First-principles data

Calculations on the (103) facet of Hf2Pd (I4/mmm) with r²SCAN yield an electron work function of 4.04 eV. With r²SCAN, we obtain for tripotassium hexahydridoaluminate (K3AlH6) (P2_1/c) a D_calc of 1.65 g/cm^3 and a cohesion energy of 2.32 eV atom⁻¹. With r²SCAN, we obtain for Na2CaP4O12 (P4/nbm) an E_f of -2.57 eV atom⁻¹. Calculations on solute Sb in host Cu (T = 360 °C, −0.5 GPa applied) with PBEsol (remark: positive pressure is hydrostatic tension) yield an impurity–vacancy exchange barrier of 0.456 eV, a ΔV_rel(solute) of 10.9 Å3 and an attempt frequency ν_0 of 3.22 THz. With r2SCAN+rVV10, we obtain for the (100) facet of defect chalcopyrite cadmium thiogallate an ionization potential (semilocal DFT) of 7.50 eV and an electron affinity (semilocal DFT) of 4.74 eV. With DD-RSH-CAM with spin-orbit coupling, we obtain for ordered Cs0.5Li0.5Cl (P4/nmm) an offset of the lowest direct gap above the band gap calculated with DD-RSH-CAM of 0.18 eV. Calculations on KRaBaPt (P3m1) with PBEsol yield a D_calc of 4.90 g/cm^3 and an electronic density of states at the Fermi level N(E_F) of 0.54 per eV per atom. Calculations on NaTi2S4 (R3m) with vdW-DF-cx yield a mean atomic volume of 18.3 A^3/atom. Calculations on carbon in silicon (001) strained by −2.5% and exposed to antimony at Δμ = −0.48 eV with our DFT code (r2SCAN) yield a surface formation energy of 0.866 J/m^2, a surface-clearing potential of -1.01 eV, an average surface stress f of -0.587 N/m, a chemical-potential margin to the nearest phase boundary of 0.53 eV and a ΔE_seg of 0.331 eV. With PBE, we obtain for Sc5Ga3 (P63/mcm) a mean atomic volume of 21.2 A^3/atom. With VASP (LDA), we obtain for the Hg recoil in GaAs under −2.5% strain a threshold displacement energy of 10.0 eV, an electron threshold energy for knock-on displacement of 583 keV, a barrier for return to the original site of 0.237 eV and a relaxation volume Ω_rel of the pair of -10.7 Å3. With LDA, we obtain for ε-Ti2N (P42/mnm) (compare: elements) a DFT-LDA atomic volume of 11.73 A^3/atom and a LDA-calculated formation enthalpy ΔH_f at 0 K of -1.609 eV atom⁻¹. Experiment gives it a volume of 12.37 Å³/atom (diffraction) and a formation enthalpy of -397.4 kJ/mol (handbook value quoted as experimental). With r2SCAN+rVV10, we obtain for the (001) facet of Lu2PoO2 (I4/mmm) (alternative slab cut) (remark: may be polar) a surface energy γ of 1.52 J/m^2. With r2SCAN+U, we obtain for barium cerate (BaCeO3) (Pnma) an E_f of -3.49 eV atom⁻¹. Experiment gives it a formation enthalpy of -1690 kJ/mol (298.15 K, solution calorimetry in HCl + KI). Calculations on the (100) facet of double perovskite cesium sodium bismuth chloride with vdW-DF3-opt2 yield a surface energy γ of 0.30 J/m^2. Calculations on ZnAc2O4 (I4/mmm) with r²SCAN yield a D_calc of 8.62 g/cm^3, an energy relative to the most stable decomposition products of 77 meV atom⁻¹ and a cohesion energy of 5.80 eV atom⁻¹. Calculations on RbAcTe2 (R-3m) with r2SCAN+rVV10 yield a magnetic moment of 0.00 Bohr magnetons per atom. Calculations on SiO2: α-quartz with 1 F, 2 Ge and 2 O added, and 2 Si removed, in charge state −1, structure 9e20cc with our DFT code (PBEsol) yield a ΔE vs. initial structure of -1.39 eV. With our DFT code (LDA), we obtain for C-terminated 3C-SiC(111) with 1/3 ML each of CCH, H and N a surface grafting energy of -0.367 eV per site, an ionisation potential of 5.19 eV and a vacuum level relative to the conduction band minimum of 3.87 eV. With r²SCAN, we obtain for Pd8H (F-43m) a largest site-resolved magnetic moment of 0.36 μ_B, a saturation magnetic polarisation J_s of 0.21 T, a magnitude of the spin polarisation P at the Fermi energy of 59 % and an energy by which FM order is favored over the best competing order of 4.2 meV per magnetic atom. With r2SCAN+U, we obtain for double perovskite Ba2MnMoO6 an E_f of -2.66 eV atom⁻¹. With r²SCAN, we obtain for K2TaSbO6 (Fm-3m) a hydrogenic donor ionization energy E_D of 17.06 meV, an orbit radius of a donor electron in the hydrogenic model of 21.9 angstrom and a static dielectric constant for point-charge screening of 19.2. Calculations on Rh2PbSi (Pmmn) with r²SCAN yield a mean atomic volume of 17.2 A^3/atom. With RPBE, we obtain for the (102) facet of ordered Mg0.5Zn0.5Pt (P4/mmm) a C adsorption energy (RPBE) of 3.23 eV, a ΔE_CH3* (RPBE) of 0.77 eV and a RPBE ΔΔE_ads (C − CH3) of 2.46 eV.